First-principles data

formula & symmetry & case & functional & remark & result & measured \\
\hline
orthorhombic Al4Mo3Ti3 & Amm2, #38 & - & DFT (PBEsol) & - & mean atomic volume 15 Å3/atom & - \\
TiSnAs2S2 & Imm2 & - & DFT (PBE) & - & E_f -0.4 eV atom⁻¹ & - \\
Ba2WReO6 & Fm-3m & - & SCAN & doubtful: it includes the strain energy of another functional's geometry & E_f -2.4 eV atom⁻¹ & - \\
trigonal Nb5ZrCN5 & P3m1, #156 & at a pressure of 8 GPa & TPSS & - & calculated band gap 0.0 eV & - \\
tetragonal Nb2ZrN3 & I4/mmm, #139 & - & MS2 & doubtful: it includes the strain energy of another functional's geometry & E_f -1.3 eV atom⁻¹ & - \\
Co6Ag & P-3m1 & - & EAM (force field) & without LO-TO splitting & highest-frequency Γ mode without LO–TO splitting 317 cm-1 & - \\
rutile NbO2 & - & - & RPBE & - & mean atomic volume 12 Å3/atom & NbO2 (I41/a): volume = 11.59 Å³/atom (diffraction) \\
monoclinic Al4Pt3 & C2/m, #12 & - & DFT (PBEsol) & - & average Pt-site bond length (first coordination sphere) 2.666 Å & - \\
tetragonal SnZrSr2O6 & P4/mbm, #127 & - & HSE06@PBE & - & calculated band gap 4.3 eV & - \\
rock-salt PbSe & Fm-3m & +1.6% biaxial strain in the (001) plane, other dimensions held & GW (G0W0@PBE) & - & calculated band gap 0.9 eV & unstrained PbSe (Fm-3m): band gap = 0.27 eV (powder, diffuse reflectance) \\
tetragonal Cu2CaSrO4 & P4/mmm, #123 & - & SevenNet-l3i5 (machine-learned potential) & without LO-TO splitting & highest-frequency Γ mode without LO–TO splitting 527 cm-1 & - \\
w-BN & - & - & DFT (PBE) & - & calculated E_g (direct) 8.299 eV & BN (hexagonal (layered), P63/mmc): smallest direct gap = 6.42 eV (film, 300 K, photocurrent excitation spectroscopy) \\
trigonal Pt2Si3C3Sn2 & P3m1, #156 & +2.4% (11-20) biaxial strain, out-of-plane dimension fixed & rVV10 & - & density of states within about 0.2 eV of the Fermi energy 0.311 states/eV per atom; average in-plane stress (tensile positive) 7.138 GPa & - \\
tetragonal CdPd5Se & P4/mmm, #123 & - & r²SCAN+rVV10 & - & E_f -0.3 eV atom⁻¹ & - \\
monoclinic SnNiCu2 & Pm, #6 & - & PET-OMat-S (machine-learned potential) & without LO-TO splitting & highest-frequency Γ mode without LO–TO splitting 228 cm-1 & - \\
tetragonal SnZrBa2O6 & P4/mmm, #123 & - & optB88-vdW & - & directionally averaged hole effective mass (harmonic mean) 1.253 m_e & - \\
monoclinic Hf2N2O & C2/c, #15 & - & SevenNet-0 (machine-learned potential) & - & mean atomic volume 13 Å3/atom & - \\
tetragonal Sn2CaBaO6 & P4/mmm, #123 & - & r2SCAN meta-GGA & - & mean atomic volume 14 Å3/atom & - \\
Cs2Se & P63/mmc & at 0.5 GPa & rVV10 & - & mean atomic volume 40 Å3/atom & - \\
rhombohedral SnNi3PbS2 & R-3m, #166 & - & DFT-LDA & - & density of states within about 0.2 eV of the Fermi energy 0.522 states/eV per atom & - \\
Cd3Zn5 & Pmm2 & - & DFT (PBEsol) & - & a-axis length 2.874 Å; unit-cell parameter b 9.038 Å; unit-cell edge length c 5.215 Å; crystallographic density D_x 8.141 g/cm³; mean NN distance 2.760 Å & - \\
orthorhombic Zn2CaS2Se & Imm2, #44 & - & DFT (PBEsol) & - & crystallographic density D_x 3.742 g/cm³; mean NN distance 2.399 Å; a-axis length 3.981 Å; unit-cell parameter b 12.77 Å; unit-cell edge length c 5.481 Å; average nearest-neighbor distance at the 4-coordinate Ca site 2.751 Å & - \\
Fe2Co2Pd & I4mm & - & MACE-MPA-0 (machine-learned potential) & doubtful: it relaxed to a cell whose proportions differ from the given one's by over 8% & arithmetic mean of the Voigt and Reuss shear moduli 63.60 GPa; polycrystalline Young's modulus (Hill) 170.4 GPa; elastic stiffness constant C11 224.1 GPa; elastic stiffness constant C12 137.3 GPa; elastic stiffness constant C13 166.8 GPa; elastic stiffness constant C33 202.9 GPa & - \\
hexagonal Ru2B3 & P6_3/mmc, #194 & - & r2SCAN meta-GGA & - & density of states within about 0.2 eV of the Fermi energy 0.192 states/eV per atom & - \\
monoclinic Cu3PS4 & Pm, #6 & (001) plane strained biaxially by +1.6% & MS2 & - & density of states within about 0.2 eV of the Fermi energy 0.404 states/eV per atom & - \\
monoclinic Sr3Si2Sb4 & C2/c, #15 & - & DFT (PBEsol) & - & mean atomic volume 32 Å3/atom & - \\
trigonal SnPdNiAu & P3m1, #156 & - & LAK & doubtful & density of states within about 0.2 eV of the Fermi energy 0.490 states/eV per atom & - \\
orthorhombic LiGeNO & Pca2_1, #29 & - & MACE-MPA-0 (machine-learned potential) & - & frequency of the lowest Γ-point optical mode (negative values denote imaginary frequencies) 144.2 cm-1 & - \\
monoclinic SnGe2SiO8 & P2/m, #10 & (001) plane strained biaxially by -1% & DFT (PBEsol) & - & low-frequency dielectric constant 13 & - \\
tetragonal TiZrSr2O6 & I4/m, #87 & - & DFT (PBEsol) & - & E_f -3.3 eV atom⁻¹ & - \\
AgMnO2 & P63/mmc & - & LDA+U & - & magnetic moment per atom 1.0 Bohr magnetons per atom & - \\
InS & - & ultrathin sheet, uniaxial strain ε_yy = -0.8%, y in-plane and ⊥ shortest lattice vector & PBEsol+D3(BJ) & - & electron affinity (EA) 4.6 eV & - \\